Simulation summary

Formula & Space group & System & experiment & Functional & Remark & Result \\
\hline
Si3Ge2Sn & P3m1 & +0.5% biaxial strain in the (0001) plane & - & r2SCAN & - & lowest zone-centre optic mode frequency (negative when imaginary) 59.77 cm⁻¹ \\
ZrSe2 & - & sheet & - & PET-OMat-S (machine-learned potential) & - & lowest zone-centre optic mode frequency (negative when imaginary) 76.22 cm⁻¹ \\
In2AsSb & No. 123 & - & - & PET-MAD-S 1.6 (machine-learned potential) & - & average volume per atom 25.6 Å³ per atom \\
GeSi3 & No. 115 & -3% biaxial strain parallel to (001) & Si0.75Ge0.25 (diamond-type random alloy, Fd-3m): highest zone-centre phonon 502 cm⁻¹ (film, 300 K, Raman scattering) & GFN1-xTB (tight binding) & without LO-TO splitting & ω_max(Γ) 457 cm⁻¹ \\